DFT results

wurtzite-stannite Ag₂HgSnSe₄, Al-on-Sn substitution, substitution level 1/4 by HSE06 -> theoretical max. energy gap near EF 0.593 eV, theoretical HOMO-LUMO gap 0.000 eV
HgZn₄Se₂Te₃ (space group Cm, #8) by r2SCAN -> theoretical max. energy gap near EF 0.218 eV, theoretical HOMO-LUMO gap 0.218 eV
CdZn₃O₄ (space group P2₁, #4) by r2SCAN -> theoretical max. energy gap near EF 0.789 eV, theoretical HOMO-LUMO gap 0.789 eV [measured: CdZn3O4 (alloy, P63mc): band gap = 2.46 eV (film, near-band-edge luminescence)]
ilmenite NiTiO₃, Se-on-Ti substitution, substitution level 1/8 by PBEsol (remark: not the ground state) -> theoretical max. energy gap near EF 0.705 eV, theoretical HOMO-LUMO gap 0.705 eV
Si, substitutional Nb atom, substitution level 1/32 by LC-ωPBE -> theoretical max. energy gap near EF 0.788 eV, theoretical HOMO-LUMO gap 0.000 eV, total magnetic moment per cell 1 μ_B, maximum spin magnetic moment on a single atom 0.676 μ_B [measured: undoped Si (diamond cubic, Fd-3m): band gap = 1.12 eV (300 K, absorptance spectroscopy with Tauc analysis)]
CdHg₂S₃ (space group Cc, #9) by r2SCAN -> theoretical max. energy gap near EF 0.347 eV, theoretical HOMO-LUMO gap 0.347 eV
Cd₂Si₂PAs₃ (space group C2, #5), Ge-on-P substitution, substitution level 1/4 by HSE06 -> theoretical max. energy gap near EF 0.864 eV, theoretical HOMO-LUMO gap 0.460 eV, total magnetic moment per cell 1 μ_B, maximum spin magnetic moment on a single atom 0.245 μ_B
Mg₃Pb₃P₂TeO₁₄ (space group P321, #150) by r2SCAN+rVV10 -> theoretical max. energy gap near EF 3.838 eV, theoretical HOMO-LUMO gap 3.838 eV [measured: band gap = 4.96 eV (trigonal)]
MgMoN2 (space group P63/mmc), Ti substituting for Mo, 1 in 8 by HSE06 -> theoretical max. energy gap near EF 0.336 eV, theoretical HOMO-LUMO gap 0.000 eV
AlBr₄ (space group P1̄, #2), Cl-on-Br substitution (site 2 of 4), doped with 12.5% chlorine by SCAN0 -> theoretical max. energy gap near EF 4.526 eV, theoretical HOMO-LUMO gap 4.526 eV
SrAl₂S₄ (space group Cccm, #66), neutral Sr vacancy, 28 atoms/cell by RS-DDH -> theoretical max. energy gap near EF 3.885 eV, theoretical HOMO-LUMO gap 1.349 eV, total magnetic moment per cell 2 μ_B, maximum spin magnetic moment on a single atom 0.547 μ_B
PbB₄O₇ (space group Pmn2₁, #31), P-on-O substitution (site 1 of 4), substitution level 1/28 by LDA (remark: doubtful) -> theoretical max. energy gap near EF 1.388 eV
Mg2Cd2SeTe3 (space group R3m) by GAM -> theoretical max. energy gap near EF 0.856 eV, theoretical HOMO-LUMO gap 0.856 eV
Ga₄P₃As (space group Pm, #6), S-on-P substitution (site 5 of 6), substitution level 1/12 by mBEEF -> theoretical max. energy gap near EF 1.151 eV, theoretical HOMO-LUMO gap 0.000 eV [measured: GaP0.75As0.25 (alloy, F-43m): band gap = 2.12 eV (300 K, indirect, single-crystal epitaxial film, optical measurement)]
B₃Si (space group Imma, #74), Sn-on-Si substitution (site 2 of 2), substitution level 1/8 by HSE06 -> theoretical max. energy gap near EF 1.672 eV, theoretical HOMO-LUMO gap 1.672 eV [measured: undoped B3Si (Imma): band gap = 2.0 eV (diffuse reflectance)]
alpha-Mg₂C₃, Ta-on-Mg substitution, substitution level 1/16 by PBEsol -> theoretical max. energy gap near EF 0.540 eV, theoretical HOMO-LUMO gap 0.000 eV
InGa₅Al₂P₈ (space group Pm, #6), neutral native P interstitial, 32 atoms/cell by HSE06 -> theoretical max. energy gap near EF 0.530 eV, theoretical HOMO-LUMO gap 0.000 eV
BiInTe₃ (space group P1̄, #2), neutral Te vacancy (next to 1 In), 30 atoms/cell by LDA -> theoretical max. energy gap near EF 0.463 eV, theoretical HOMO-LUMO gap 0.463 eV
beta-Mg₂Si, neutral Mg vacancy, 48 atoms/cell by WC -> theoretical max. energy gap near EF 0.292 eV, theoretical HOMO-LUMO gap 0.000 eV [measured: undoped Mg2Si (Fm-3m): band gap = 0.78 eV (0 K)]
Zn₈STe₇ (space group R3m, #160) by r2SCAN -> theoretical max. energy gap near EF 1.031 eV, theoretical HOMO-LUMO gap 1.031 eV
Cs₂AgAuCl₆ (space group I4/mmm, #139) by B3LYP -> theoretical max. energy gap near EF 1.988 eV, theoretical HOMO-LUMO gap 1.605 eV
ScInN₂ (space group R3m, #160), Si-on-N substitution (site 1 of 8), substitution level 1/24 by HSE06 (remark: doubtful: a hybrid seldom loses a moment, so this one has probably kept a false state from its start) -> theoretical max. energy gap near EF 0.537 eV, theoretical HOMO-LUMO gap 0.000 eV, total magnetic moment per cell 0.000 μ_B, maximum spin magnetic moment on a single atom 0.000 μ_B
Sr₅Ca₃Si₄ (space group Pm, #6) by PBEsol -> theoretical max. energy gap near EF 0.300 eV, theoretical HOMO-LUMO gap 0.300 eV
AlB₆N₇ (space group C2, #5), neutral H at an interstitial site, 56 atoms/cell by HSE06 -> theoretical max. energy gap near EF 3.151 eV, theoretical HOMO-LUMO gap 1.704 eV, total magnetic moment per cell 1 μ_B, maximum spin magnetic moment on a single atom 0.171 μ_B